Computed values

(10-17) Co7Pt6 surface (R-3m, #166); r²SCAN; γ_surf 2.03 J m⁻²
Rb2PbO3 (C2/m, #12); r²SCAN; mean atomic volume 18.1 Å³ per atom; vs observed: Rb2PbO3 (Cmc21): volume = 20.34 Å³/atom (diffraction)
c-Zr3N4 (I-43d), temperature: 300, carriers: electrons, doping: 19; r²SCAN; calculated energy gap E_g of the underlying band structure 1.00 eV
Li2Pb2Te3 (R-3m, #166); HSE06+D3; mean atomic volume 27.9 Å³ per atom
(112) ErZr2TaRu4 surface (P4/mmm, #123); r²SCAN; γ_surf 2.17 J m⁻²
LaGdCuTiO6 (P21, #4); HSE06; ion-clamped dielectric constant 4.87; lowest optical phonon frequency at Γ 73 cm^-1; highest zone-centre phonon wavenumber with the longitudinal-optical (LO) correction 775 cm^-1; mean polar phonon frequency 175 cm^-1; refractive index for light polarised along the slowest principal axis 2.23
GeWO5 (P-1, #2); r2SCANh; static k value 17.1
Ca2YTe3 (P4/nmm, #129); isotropic Eliashberg theory in PBEsol; T_c (isotropic Migdal–Eliashberg) 0.4 K
MoB2 (R-3m, #166), spin-orbit: if heavy; r²SCAN; ρ(300 K) for 8 nm × 8 nm wire (r2SCAN, SOC-corrected where applicable) 19.0 micro-ohm cm
Zn2AlTaN4 (Pna21, #33); r²SCAN; lattice thermal conductivity along the a axis at 300 K from the Boltzmann transport equation with r2SCAN 33.95 W m⁻¹ K⁻¹; κ_ph(300 K) parallel to b from the Peierls–Boltzmann equation at the r²SCAN level 38.05 W m⁻¹ K⁻¹; phonon thermal conductivity along the c axis at 300 K from r2SCAN Boltzmann transport calculations 40.43 W m⁻¹ K⁻¹; mean free path above which phonons carry half of the heat at 300 K (Boltzmann transport, r²SCAN) 311.9 nm; Tr(κ_L)/3 of the isotopically pure material at 300 K (BTE, r2SCAN functional) 38.48 W m⁻¹ K⁻¹; four-phonon contribution to the total scattering rate of heat-carrying phonons at 300 K (BTE, r2SCAN) 4.9 %
Be4Te3Se (P-43m, #215); DD-r2SCANH with spin-orbit coupling; calculated bandgap energy 2.82 eV
Tl2LaAgTe3 (Cmcm, #63); r²SCAN; ΔH_f -0.80 eV/atom
BaPtP2O7 (C2/c, #15); r2SCAN+rVV10; ΔH_f -2.31 eV/atom
Hg2Ga4GeSiP8 (P2, #3); HSE06; 300 K lattice thermal conductivity (LTC) along a from the Peierls–Boltzmann equation using HSE06 9.59 W m⁻¹ K⁻¹; HSE06-BTE κ_l ∥ b at 300 K 6.83 W m⁻¹ K⁻¹; phonon thermal conductivity along c at 300 K from Boltzmann transport calculations with the HSE06 hybrid functional 9.09 W m⁻¹ K⁻¹; phonon mean free path at which the normalized cumulative κ_L reaches 0.5 (BTE with HSE06, T = 300 K) 212.2 nm; HSE06-BTE average κ_lat at 300 K with no isotope scattering 8.72 W m⁻¹ K⁻¹; Γ_4ph/Γ_total of heat-carrying modes (300 K, BTE, HSE06) 12.5 %
Ac3Co2NbO9 (P21/c, #14); r2SCAN+U; mass density 8.55 g/cm^3; signed distance to the hull of all other phases (positive above) -30 meV per atom
MoRe3B4 (P-6m2, #187); r²SCAN; mass density 13.64 g/cm^3; signed distance to the hull of all other phases (positive above) 114 meV per atom; energy of cohesion 6.92 eV/atom; DOS at E_F 0.38 per eV per atom
RbKPdP2 (Cmcm, #63); a learned potential, harmonic, on a structure that the potential relaxed and DFT didn't; lowest zone-center optical phonon frequency (MLIP, imaginary shown as negative) 60 cm^-1; ω_max(Γ) (MLIP, no LO-TO splitting) 499 cm^-1; minimum phonon frequency over cell-doubling q-points with a machine-learned interatomic potential (negative values denote imaginary frequencies) 41 cm^-1; frequency of the most unstable phonon mode with a machine-learned interatomic potential (negative, or 0 if all modes are stable) 0 cm^-1; phonon ω_max (MLIP) 500 cm^-1; average phonon frequency from a machine-learning interatomic potential 162 cm^-1
Mg5ZnSb4 (I212121, #24); Boltzmann equation in r2SCAN; fractional contribution of intermode tunnelling to κ_ph at T = 300 K from the phonon Boltzmann equation in r2SCAN 15.38 %; max-to-min anisotropy ratio of the phonon thermal conductivity at 300 K from r²SCAN BTE calculations 1.06; lattice contribution to the thermal conductivity along the least conducting axis at 300 K, calculated by solving the BTE with the r²SCAN functional 1.73 W m⁻¹ K⁻¹; ⟨Γ/ω⟩ (phonon BTE, r2SCAN, 300 K) 2.16 %; average lattice thermal conductivity at 300 K from the Boltzmann transport equation with r2SCAN 1.78 W m⁻¹ K⁻¹
MgZn2NF3 (P4/mmm); HSE06; calculated direct gap E_g^dir 4.40 eV
Sc3Au3Sb4 (I-43d, #220); r2SCAN, at 300 K with vibrations; r2SCAN volume at 300 K including vibrational effects 22.67 Å³ per atom
HgIn2Se4 (I-42m, #121); r²SCAN; ΔH_f -0.60 eV/atom
Be4SeO7 (F-43m), temperature: 450; Boltzmann equation in r2SCAN; average lattice thermal conductivity at 450 K from the Boltzmann transport equation with r2SCAN 27.47 W m⁻¹ K⁻¹; lattice contribution to the thermal conductivity along the least conducting axis at 450 K, calculated by solving the BTE with the r²SCAN functional 27.47 W m⁻¹ K⁻¹; max-to-min anisotropy ratio of the phonon thermal conductivity at 450 K from r²SCAN BTE calculations 1.00; ⟨Γ/ω⟩ (phonon BTE, r2SCAN, 450 K) 0.94 %; fractional contribution of intermode tunnelling to κ_ph at T = 450 K from the phonon Boltzmann equation in r2SCAN 4.11 %
AlAsO4 (P2/c); r²SCAN; mean atomic volume 8.8 Å³ per atom; vs observed: AlAsO4 (P3121): volume = 13.63 Å³/atom (293 K, diffraction)
Ca3LaSn4 (Pmm2, #25); MS2; ΔH_f -0.68 eV/atom